DFT results

compound  symmetry  case  method  remark  result  experiment
tetragonal Cs₃MgIBr₄  I4/mcm, #140  -  r2SCAN  -  formation energy per atom -1.9 eV/atom  -
HfTe  P4/nmm  -  PBEsol  -  phonon contribution to the resistivity at T = 300 K along the best-conducting axis 66.18 μΩ·cm; resistivity anisotropy ρ_max/ρ_min 1.18; ρph(77 K) from Ziman's resistivity formula 14.29 μΩ·cm; temperature coefficient of resistivity (TCR) due to electron-phonon scattering at 300 K 0.35 % per K; Drude relaxation time at 300 K 7.7 fs; plasma frequency (PBEsol) 3.01 eV  -
rhombohedral TlCrS₂  R3̄m, #166  -  r²SCAN+rVV10  the magnetic order is undecided  maximum local magnetic moment 2.82 μ_B; μ0M 0.43 T; lowest energy among non-FM spin configurations, referenced to FM 2 meV per magnetic atom  TlCrS2 (phase not stated): saturation moment per atom 0.497 μB (powder, 3 K)
FeSi-type PdGa  -  -  a learned potential, Reuss's bound at 300 K, on a structure that the potential relaxed and DFT didn't  -  Reuss bulk modulus at 300 K from a machine-learning interatomic potential 144.1 GPa  -
cubic LiPtAl  F4̄3m, #216  -  r2SCAN  -  D_calc 7.62 g/cm^3; energy of cohesion 4.27 eV/atom; DOS at EF 0.321 per eV per atom  -
orthorhombic BaSr₂Br₅Cl  Amm2, #38  -  r2SCAN  -  formation energy per atom -2.5 eV/atom  -
LuBr2  P63/mmc  -  PBE  -  D_calc 5.73 g/cm^3; energy above the convex hull of competing phases 122 meV atom⁻¹; energy of cohesion 3.84 eV/atom  -
trigonal BiSbSe₂S  P3m1, #156  -  r²SCAN+rVV10  without LO-TO splitting  highest optical phonon frequency at Γ 249 cm-1  -
cubic Li₂PtBi  F4̄3m, #216  compare: mixture  LDA  -  V0 (LDA) 16.40 Å³ per atom; E_f (LDA) -0.561 eV/atom  -
LuOCl  P4/nmm  -  r²SCAN+D4  -  net magnetization 0.0 μB/atom  -
Na2LiAu  Cmme  -  r²SCAN, for the best-conducting or the mean polarisation  -  first plasmon energy Ep (best-conducting or mean polarisation) 7.26 eV  -
orthorhombic Cs₃Tl₅  Cmcm, #63  -  r²SCAN+rVV10  -  cell volume per atom 45 Å³ per atom  -
cubic PaNi₂  Fd3̄m, #227  -  PET-MAD, quasi-harmonic to first order, on a structure that the potential relaxed and DFT didn't  -  thermal expansion coefficient along the c axis at 300 K from a machine-learned potential 16.5 ppm/K  -
monoclinic CaTaVO₆  Cm, #8  -  r²SCAN+rVV10  -  cell volume per atom 13 Å³ per atom  -
CdI2-type nickel ditelluride  -  -  r²SCAN+rVV10  -  formation energy per atom -0.2 eV/atom  formation enthalpy -21 kcal/mol, or -0.304 eV/atom (298 K)
reedmergnerite (NaSi₃BO₈)  -  -  r²SCAN+rVV10  -  calculated energy gap 6.0 eV  -
monoclinic Sr₂ThS₃  C2/m, #12  -  r2SCAN  -  cell volume per atom 26 Å³ per atom  -
cubic NiHg₄  Im3̄m, #229  -  r2SCAN  -  D_calc 12.75 g/cm^3; energy of cohesion 1.31 eV/atom; DOS at EF 0.25 per eV per atom  -
NiAs-type chromium monoselenide  -  -  r²SCAN+rVV10  -  maximum local magnetic moment 3.69 μ_B; μ0M 1.23 T; magnitude of the spin polarization at the Fermi level 100 %  ordered moment 2.9 μB (powder, for Cr, in the basal plane, neutron diffraction)
tetragonal RbBr₂F  P4/mmm, #123  -  r2SCAN  -  cell volume per atom 30 Å³ per atom  -
PbInCl3  R3c  -  r²SCAN+rVV10  without LO-TO splitting  highest optical phonon frequency at Γ 237 cm-1  -
layered perovskite NaLaTiO₄  -  -  HSE06  -  cell volume per atom 13 Å³ per atom  -
monoclinic BaWO₂F₄  Cm, #8  -  r2SCAN  -  net magnetization 0.0 μB/atom  -
monoclinic ZrSn₂F₈  C2/m, #12  -  r²SCAN+rVV10  -  formation energy per atom -3.1 eV/atom  -